First-principles data

Within PET-OMat-S (machine-learned potential), Mn3Co5Ni2 in P3m1 is found to have a shear modulus (Hill average) of 102.8 GPa, a Young's modulus (Hill average) of 242.2 GPa, an elastic constant C11 of 279.8 GPa, an elastic constant C12 of 80.00 GPa, an elastic constant C13 of 26.29 GPa and an elastic constant C33 of 305.8 GPa.

Within TPSSh, hexagonal Na3Ba3As2Bi in No. 189 (at 3 GPa) is found to have a volume of 29.8 Å³/atom.

Within DFT (PBEsol), monoclinic HgMoO4 in No. 13 is found to have a formation energy of -1.48 eV/atom.

tetragonal HfZrCN in No. 99 was studied in SCAN, where its formation energy equals -1.58 eV/atom.

Pd3Ni3Ag2AuSn6 in R3 was studied in r2SCAN+rVV10, where its formation energy equals -0.26 eV/atom.

orthorhombic BaCu2Se2 was studied in DFT (r2SCAN), where its theoretical band gap equals 1.00 eV. When it is measured, the band gap is 1.8 eV (powder, 295 K, diffuse reflectance).

NaCd2AlTe4 in I-42m was studied in hybrid DFT (HSE06), where its formation energy equals -0.69 eV/atom.

trigonal TaFe2P2 in No. 164 was studied in SevenNet-l3i5 (machine-learned potential), where its formation energy equals -0.66 eV/atom.

tetragonal Y4Ag3Zn in No. 123 (+2% biaxial strain in the (001) plane) was studied in DFT-LDA, where its density of states within about 0.2 eV of the Fermi level equals 0.734 states/eV per atom.

cubic SiCl4 in No. 217 was studied in r2SCAN+D4, where its hole mass (harmonic mean over directions) equals 2.254 m_e.

tetragonal CaLaMg in No. 107 was studied in DFT (PBEsol), where its density of states within about 0.2 eV of the Fermi level equals 1.128 states/eV per atom, its mean Fermi velocity equals 2.434 10⁵ m/s, its shear modulus (Hill average) equals 13.69 GPa, its Young's modulus (Hill average) equals 35.17 GPa, its elastic constant C11 equals 40.71 GPa and its elastic constant C12 equals 13.69 GPa.

In4NP2Sb in P3m1 (P3m1 order with 10% unlike pairs) was studied in DFT (r2SCAN), where its density of states within about 0.4 eV of the Fermi level equals 0.091 states/eV per atom and its energy relative to the P3m1 order with 40% unlike pairs equals -10.97 meV/atom.

Within DFT (r2SCAN), orthorhombic Ba3SrNi4O8 in No. 44 (+0.5% uniaxial strain along [001]) is found to have an energy relative to the unstrained cell of 0.125 meV/atom and a uniaxial stress, positive in tension of 0.646 GPa.

RbNa2Ag3P2 in R-3m was studied in DFT (r2SCAN), where its volume equals 23.8 Å³/atom.

Hf3ZrC2Te2 in P3m1 was studied in rSCAN (remark: doubtful: it includes the strain energy of another functional's geometry), where its formation energy equals -1.02 eV/atom.

Within HSE06+D3, triclinic C16H4Br4N4 in No. 2 (+2.4% biaxial strain in the (100) plane) is found to have a theoretical smallest direct gap of 2.397 eV, a hole mass (harmonic mean over directions) of 1.565 m_e, an energy relative to the unstrained cell of 0.885 meV/atom and a mean in-plane stress, positive in tension of 0.420 GPa.

orthorhombic BaSiO3 in No. 19 (at 3 GPa) was studied in DFT (r2SCAN), where its theoretical smallest direct gap equals 5.730 eV.

Within DFT (r2SCAN), Cd3Hg2ZnTe6 in P3m1 (+2.4% biaxial strain in the (0001) plane, other dimensions held) (remark: doubtful: two programs disagree under PBEsol) is found to have an energy relative to the unstrained cell of 10.39 meV/atom.

Within DFT (PBEsol), RbAlP in C2/m is found to have a theoretical band gap of 0.64 eV.

Mn4Co2GaSi in P-4m2 (+1.2% biaxial strain in the (001) plane) was studied in PET-OMat-S (machine-learned potential), where its energy relative to the unstrained cell equals 2.876 meV/atom and its mean in-plane stress, positive in tension equals 3.211 GPa.

Within DFT (PBEsol), orthorhombic RhIn2 in No. 62 (remark: doubtful: it relaxed to a cell whose proportions differ from the given one's by over 8%) is found to have a formation energy of -0.33 eV/atom.

rhombohedral In5Ga2As7 in No. 160 was studied in MACE-MPA-0 (machine-learned potential), where its lowest optical phonon at the zone centre (negative if imaginary) equals 24.42 cm⁻¹.

Cu3VSe4 in P-43m (started as P-43m) was studied in HSE12s, where its theoretical band gap equals 1.82 eV.

monoclinic SrHg2Sn2 in No. 11 was studied in DFT (r2SCAN), where its density equals 8.436 g/cm³, its mean distance to the nearest neighbour equals 2.952 Å, its lattice constant a equals 4.853 Å, its lattice constant b equals 4.915 Å, its lattice constant c equals 11.99 Å and its β of the conventional cell equals 91.42 °.